Simulation summary

At the DFT-r2SCAN level, orthorhombic ordered Ga0.75Al0.25N (Pmn21) shows a modulus of rigidity of 118 GPa and an E of 297 GPa.

At the r²SCAN+rVV10 level, LiAlGeS4 (I-4) shows a modulus of rigidity of 21 GPa and an E of 54 GPa.

According to DFT-r2SCAN, monoclinic Mg7In5 (C2/m) has a modulus of rigidity of 11 GPa and an E of 32 GPa.

According to DFT-r2SCAN, Mn23B6 (Fm-3m) has a modulus of rigidity of 99 GPa and an E of 225 GPa.

At the DFT-r2SCAN level, triclinic CaMg7Si8O24 (P1) shows a modulus of rigidity of 70 GPa and an E of 172 GPa.

According to DFT-PBEsol, orthorhombic Cr2C (dichromium carbide) (Pbcn) has a modulus of rigidity of 151 GPa and an E of 389 GPa.

According to DFT-r2SCAN, Gd2Co7-type La2Ni7 has a modulus of rigidity of 48 GPa and an E of 128 GPa.

According to r²SCAN+U, bradleyite (Na3Mg(CO3)(PO4)) has a modulus of rigidity of 22.1 GPa and an E of 60 GPa.

At the r²SCAN+rVV10 level, AsS2 (P21) shows a modulus of rigidity of 12 GPa and an E of 30 GPa.

According to DFT-r2SCAN, rhombohedral Ti3MoC4 (R-3m) has a modulus of rigidity of 209 GPa and an E of 504 GPa.

According to DFT-r2SCAN, NaCl-type sodium bromide has a modulus of rigidity of 14 GPa and an E of 34 GPa. As measured, it has a shear modulus of 11.58 GPa (NaCl structure, polycrystal, 298 K, Voigt-Reuss-Hill average of single-crystal constants, from single-crystal elastic constants) and a Young's modulus of 28 GPa (cubic, polycrystal, 293 K).

At the r²SCAN+rVV10 level, alpha-sodium aluminum fluoride shows a modulus of rigidity of 34 GPa and an E of 87 GPa. Experiment gives it a shear modulus of 27 GPa (polycrystal, 99.5% dense, resonance frequency and static compression) and a Young's modulus of 68 GPa (polycrystal, 99.5% dense, resonance frequency and static compression).